{"compound": "rhombohedral Zn3HgCd3S7", "space_group": "R3m", "method": "DFT (r2SCAN)", "remark": "doubtful", "lattice thermal conductivity parallel to c (300 K) [W/(m·K)]": 1.193}
{"compound": "r-BN", "space_group": "R3m", "method": "r²SCAN+rVV10", "remark": "doubtful", "lattice thermal conductivity parallel to c (300 K) [W/(m·K)]": 10.06, "expt.": "BN (P63/mmc): thermal conductivity = 4.8 W/(m K) (along c, 295 K, time-domain thermoreflectance)"}
{"compound": "SnSi9", "space_group": "R3m", "method": "DFT (PBEsol)", "remark": "doubtful", "lattice thermal conductivity parallel to c (300 K) [W/(m·K)]": 13.02}
{"compound": "rhombohedral Ga2B2P3Sb", "space_group": "R3m", "method": "DFT (r2SCAN)", "remark": "doubtful", "lattice thermal conductivity parallel to c (300 K) [W/(m·K)]": 22.24}
{"compound": "2H-AlAgO2", "method": "DFT (r2SCAN)", "remark": "doubtful: two programs disagree under PBEsol", "lattice thermal conductivity parallel to c (300 K) [W/(m·K)]": 36.55}
{"compound": "CuAu-ordered AlGaAs2", "system": "at p = 4 GPa", "method": "DFT (PBEsol)", "remark": "doubtful: two programs disagree under PBEsol", "lattice thermal conductivity parallel to c (300 K) [W/(m·K)]": 37.15, "expt.": "Al0.5Ga0.5As (alloy, F-43m) at ambient pressure: thermal conductivity = 11 W/(m K) (alloy)"}
{"compound": "CdI2-type HfSe2", "system": "biaxial ε_∥ = -2.4%, (0001) plane", "method": "r²SCAN+D3(BJ)", "remark": "doubtful", "lattice thermal conductivity parallel to c (300 K) [W/(m·K)]": 1.877}
{"compound": "hexagonal MgCN2", "space_group": "P63/mmc", "system": "strained +1.5% in shear between [1-100] and [11-20]", "method": "DFT (r2SCAN)", "remark": "doubtful", "lattice thermal conductivity parallel to c (300 K) [W/(m·K)]": 20.58}